First-principles data

Q: What does HSEsol give for 4H-tin(IV) sulfide (-3.6% [11-20] uniaxial strain, lateral dimensions fixed)?
A: The theoretical direct band gap is 2.272 eV.
Experiment gives unstrained SnS2 (P-3m1) a smallest direct gap of 2.88 eV (optical measurement).

Q: What does PET-OMat-S (machine-learned potential) give for Cu2ScSn3 in P6/mmm, #191?
A: The ΔH_f is 0.10 eV atom⁻¹.

Task: estimate the PBE0-1/3 result for Al2AsInP2 in Imm2, #44.
Answer: theoretical direct band gap 3.159 eV

Q: What does PBEsol give for BaLaSr2 in P4/mmm, #123?
A: The density of states within about 0.2 eV of the Fermi energy is 1.512 states/eV per atom, the ⟨v_F⟩ is 1.930 10⁵ m/s, the shear modulus (VRH average) is 5.80 GPa, the VRH-averaged elastic modulus E is 15.33 GPa, the elastic stiffness c11 is 23.30 GPa and the elastic stiffness c12 is 7.74 GPa.

Q: What does SCAN give for zinc-blende InSb in F-43m (+3.6% uniaxial strain along [110])?
A: The V/N is 35.3 Å3/atom.
When unstrained InSb (F-43m) is measured, the volume is 33.98 Å³/atom (diffraction).

Task: estimate the MACE-MPA-0+D3(BJ) (machine-learned potential) result for HfS3Se5Sn3 in P3m1, #156.
Answer: V/N 24.3 Å3/atom

Q: What does r²SCAN give for Al2PZr6 in P-62m, #189?
A: The phonon-limited basal-plane resistivity at 300 K is 122.6 micro-ohm cm, the ρ_c (phonon-limited, 300 K) is 28.95 micro-ohm cm, the dimensionless electron–phonon coupling λ_el-ph is 0.578 and the electron mean free path at 300 K is 3.583 nm.

Q: What does LDA give for Mg2NiZn3 in R-3m, #166?
A: The ΔH_f is -0.27 eV atom⁻¹.